When monoclinic ordered Sn0.125Si0.875C (space group Cm, #8) is calculated with GFN1-xTB (tight binding), the electron band mass is 0.60 m_e.
We ran PET-OMat-S (machine-learned potential) on a sheet of TaS2 (remark: without LO-TO splitting) and found that its highest phonon wavenumber at q = 0 (without LO–TO splitting) is 392 cm^-1.
We ran PBE on tetragonal MnCd2Ge (space group P-42m, #111) and found that its atomic volume is 19.3 Å3/atom.
We ran PBEsol on tetragonal SrCaTi2O6 (space group I-42m, #121) and found that its frequency of the lowest Γ-point optical mode (negative values denote imaginary frequencies) is -87.80 cm^-1.
We ran WC on MgGeN2 (space group P3m1) (remark: doubtful: the gap is so narrow that the bands may be inverted) and found that its electron band mass is 0.12 m_e.
We ran GFN1-xTB (tight binding) on 8H-SiC (space group P63mc) (+0.8% biaxial strain in the (10-10) plane) and found that its hole eff. mass (directional harmonic avg.) is 0.949 m_e. Experimentally, unstrained SiC (6H, P63mc) has a hole mass of 1 m_e.
When Al2Ga2P3As (space group Pm) (+0.8% uniaxial strain along [100]) is calculated with PBE, the electron band mass is 0.26 m_e.
When cubic Pd2AuLi (space group Fm-3m, #225) is calculated with r2SCAN, the atomic volume is 15.3 Å3/atom.
When L10 FeNi (space group P4/mmm, #123) (+2% biaxial strain in the (001) plane) is calculated with PBEsol, the out-of-plane strain normal to (001) is -1.930 %.
When trigonal TiO2 (space group P3_121, #152) (+1.6% uniaxial strain along [1-100]) is calculated with MACE-MPA-0 (machine-learned potential), the atomic volume is 19.8 Å3/atom. Measurements on unstrained TiO2 (P42/mnm) find a volume of 10.41 Å³/atom (diffraction).
We ran PBEsol0 on rhombohedral YInSc2O6 (space group R32, #155) and found that its calculated lowest direct band-gap energy E_dir is 4.461 eV.
We ran PBE on Pb2ZrTiO6 (space group Pmm2) (+1% uniaxial strain along [001]) (remark: doubtful) and found that its electron band mass is 1.17 m_e.
We ran GFN1-xTB (tight binding) on 2H-GaAs (at 1 GPa) and found that its atomic volume is 23.6 Å3/atom. As measured, GaAs (F-43m) at ambient pressure has a volume of 22.59 Å³/atom (diffraction).
When monoclinic AlCl3 (space group C2/m, #12) (-2% biaxial strain in the (001) plane) is calculated with revPBE+D3(BJ), the calculated lowest direct band-gap energy E_dir is 5.189 eV.
We ran LDA (VWN) on rock-salt VO (space group Fm-3m, #225) (remark: not the ground state; doubtful) and found that its density of states within about 0.2 eV of the Fermi energy is 1.232 states/eV per atom and its ⟨vF⟩ is 4.261 10⁵ m/s.
When orthorhombic NiB (space group Cmcm, #63) (-1.5% uniaxial strain along [001]) is calculated with PBEsol, the frequency of the lowest Γ-point optical mode (negative values denote imaginary frequencies) is 213.1 cm^-1.